{"formula": "URbO₃Cl", "sg": "#11", "experiment": "volume 20.88 Å³/atom (296 K, diffraction)", "xc": "r²SCAN", "cell volume per atom [A^3/atom]": 21.2}
{"formula": "ordered Sr₂.₅Ca₀.₅Li₂", "sg": "#123", "xc": "PBEsol", "cell volume per atom [A^3/atom]": 38.7}
{"formula": "Ni₂PdPtMn₂", "sg": "#123", "xc": "rev-vdW-DF2", "cell volume per atom [A^3/atom]": 13.2}
{"formula": "Sc₆Mg₂O", "sg": "#225", "xc": "MS-B86bl", "cell volume per atom [A^3/atom]": 21.5}
{"formula": "RuBi4Br2", "sg": "I4/m", "xc": "PET-OMat-S+D3(BJ) (machine-learned potential)", "remark": "doubtful: the cell's symmetry or starting geometry may have kept it from a lower structure", "cell volume per atom [A^3/atom]": 30.1}
{"formula": "SnS₂", "sg": "#14", "xc": "r2SCAN+D3(BJ)", "cell volume per atom [A^3/atom]": 27.5}
{"formula": "ordered WReS₂.₅Te₁.₅", "sg": "#156", "case": "+2% (0001) biaxial strain", "xc": "r2SCAN+D3(BJ)", "cell volume per atom [A^3/atom]": 20.5}
{"formula": "InFe₅", "sg": "#164", "xc": "LDA", "cell volume per atom [A^3/atom]": 12.0}
{"formula": "bcc Sb", "case": "at a pressure of 1 GPa", "experiment": "Sb (R-3m) at ambient pressure: volume 29.96 Å³/atom (4 K, diffraction)", "xc": "r2SCAN+SOC", "cell volume per atom [A^3/atom]": 26.5}
{"formula": "ordered Sn₀.₅Si₃.₅Ge₃C", "sg": "#160", "case": "+1.6% (0001) biaxial strain", "xc": "r²SCAN", "cell volume per atom [A^3/atom]": 19.7}
{"formula": "Ir₆PdPtSi₄", "sg": "#6", "xc": "PET-OMat-S (machine-learned potential)", "cell volume per atom [A^3/atom]": 14.0}
{"formula": "Ni₂Si", "sg": "#62", "case": "-2.25% (100) biaxial strain", "experiment": "unstrained Ni2Si (Pnma): volume 10.92 Å³/atom (diffraction)", "xc": "HSE06", "cell volume per atom [A^3/atom]": 10.7}